DFT results

The (100) surface plane of IrSSb (space group Pca2₁, #29) (thickness t = 12.1 Å) was studied in HISS, where its computed band gap equals 1.12 eV.
Within vdW-DF-cx, a (112̄0)-oriented film of AlCaCu₂ (thickness ≈ 10 Å, Si substituted for the outermost Al) is found to have a computed band gap of 0.00 eV.
The (110) surface of Ti2Pd2InBi (space group I-42d) (8.8 Å film) was studied in WC, where its computed band gap equals 0.00 eV.
Within GGA-PBEsol, the (100) surface of Fe4Pd4Ni5 (space group I4/m) (14.0 Å film) is found to have a computed band gap of 0.00 eV.
Within DFT-LDA, a (001)-oriented film of Rh (thickness ≈ 9 Å, Ru substituted for the outermost Rh) is found to have a computed band gap of 0.00 eV.
The (101̄0) surface plane of MgO₃Zn₂ (space group P3̄m1, #164) (thickness t = 5.2 Å) was studied in HSE, where its computed band gap equals 1.39 eV. Experimentally, MgO3Zn2 (alloy, P63mc) has a band gap of 3.99 eV (film, optical transmission).
Ga₂GeS (space group I4̄2d, #122) was studied in PBEsol+D3, where its computed band gap equals 0.79 eV.
Within TASK, the (101) surface plane of H₂Ra₂Te (space group I4/mmm, #139) (thickness t = 8.5 Å) (remark: doubtful) is found to have a computed band gap of 2.47 eV.